compound & space group & case & theory & remark & result & expt. \\
\hline
D022 tantalum trialuminide & - & - & TPSS & - & electronic DOS in a window of about ±0.2 eV centered on the Fermi energy 0.156 states/eV per atom; average v$_{F}$ 3.503 10⁵ m/s & - \\
Mo$_{3}$Ag & P2/m & - & PET-OMAD-S (machine-learned potential) & - & lowest zone-center optical phonon frequency (negative if imaginary) 57.55 cm⁻¹ & - \\
Nd$_{2}$CoO$_{4}$ & I4/mmm & - & GGA-PBE & - & E$_{f}$ -2.52 eV/atom & - \\
In$_{3}$GaSe$_{4}$ & Cmmm & - & GGA-PBEsol & - & electronic DOS in a window of about ±0.2 eV centered on the Fermi energy 0.399 states/eV per atom & - \\
CaLa2HfO6 & P21/c & - & DFT-LDA & - & effective mass of electrons 1.74 mₑ & - \\
Sr$_{2}$RuNbO$_{6}$ & I4/m & (001)-plane biaxial strain: -1.5% & MACE-MPA-0 (machine-learned potential) & - & energy relative to the unstrained structure 3.965 meV/atom; mean biaxial stress (tension positive) -3.366 GPa & - \\
MnFe$_{2}$Si & R-3m & (11-20)-plane biaxial strain: -2% & CHGNet 0.3.0 (machine-learned potential) & - & volume 10.7 A^3/atom & unstrained MnFe2Si (Fm-3m): volume 10.92 Å³/atom (diffraction) \\
PdPtGe$_{2}$ & Pmc2$_{1}$ & - & AM05 & doubtful: it includes the strain energy of another functional's geometry & E − E(P4mm) -63.10 meV/atom & - \\
cubic sodium tantalate & - & - & r²SCAN & doubtful & directional harmonic mean hole mass ⟨1/m$_{h}$*⟩⁻¹ 1.589 mₑ & - \\
SrCa$_{6}$Ge & P4/mmm & - & GGA-PBEsol & - & density 2.369 g/cm^3; mean nearest-neighbour distance 3.476 Å; cell length a 5.170 Å; cell length c 10.51 Å; average distance from the Ge site to its 12 nearest neighbors 3.496 Å & - \\
Ti$_{3}$Si$_{3}$N$_{8}$ & P-6 & - & GGA-PBE & - & effective mass of electrons 1.22 mₑ & - \\
silver sulfide & Cmcm & - & GGA-PBEsol & - & cell length a 4.646 Å; length of lattice vector b 6.950 Å; cell length c 7.205 Å; density 7.075 g/cm^3; mean nearest-neighbour distance 2.417 Å; minimum pair distance r$_{min}$ around Ag sites 2.390 Å & Ag2S (P21/c): density 7310 kg/m³ \\
InGaPAs & R3m & - & GGA-PBE & - & cell length a 4.141 Å; cell length c 20.28 Å; density 4.805 g/cm^3; mean nearest-neighbour distance 2.460 Å; smallest first-neighbour distance of indium 2.555 Å; longest In bond length in the first coordination shell 2.672 Å & - \\
MnNiP$_{2}$S$_{6}$ & C2 & (001)-plane biaxial strain: -1.2% & DFT-LDA & - & total magnetic moment per atom 0.30 Bohr magnetons per atom & - \\
KLaZr$_{2}$O$_{6}$ & I-42m & -3.6% biaxial strain parallel to (001), zero out-of-plane strain & SevenNet-l3i5 (machine-learned potential) & - & energy relative to the unstrained structure 39.87 meV/atom; mean biaxial stress (tension positive) -13.11 GPa & - \\
chromium(III) chloride & - & 2D slab, +3% equibiaxial in-plane strain & GGA-PBEsol & - & mean nearest-neighbour distance 2.342 Å; thickness excluding van der Waals radii 2.597 Å; smallest first-neighbour distance of chlorine 2.342 Å; longest Cl bond length in the first coordination shell 2.342 Å & - \\
NaMgSb & P4/nmm & (001)-plane biaxial strain: -3.6% & PBE+D4 & - & energy relative to the unstrained structure 15.95 meV/atom; mean biaxial stress (tension positive) -2.771 GPa & - \\
MnFePtNi & Pmmm & -3% uniaxial strain parallel to [100] & GGA-PBE & - & longest Fe bond length in the first coordination shell 2.716 Å; average strain perpendicular to the loading direction 1.497 % & - \\
Ni$_{4}$SiGe$_{3}$ & Pm & - & PET-OMat-S (machine-learned potential) & - & volume 13.3 A^3/atom & - \\
Mn6SiGeC2 & P4/mmm & - & GGA-PBE & - & total magnetic moment per atom 0.58 Bohr magnetons per atom & - \\
LaYAl2O6 & I-42m & +2.4% uniaxial strain along [110] & GGA-PBEsol & - & energy relative to the unstrained structure 4.464 meV/atom; σ$_{uniaxial}$ (tensile > 0) 5.662 GPa & - \\
CsCl-type ruthenium aluminide & - & +2% uniaxial strain parallel to [111] & r²SCAN & - & lowest zone-center optical phonon frequency (negative if imaginary) 297.5 cm⁻¹ & - \\
PtCu$_{5}$ & Cmmm & -2% uniaxial strain parallel to [001] & GGA-PBEsol & - & computed energy gap 0.00 eV & - \\
Ba3Ga3Si2TaO14 & P321 & - & DFT-LDA & - & computed minimum direct band gap 4.020 eV & - \\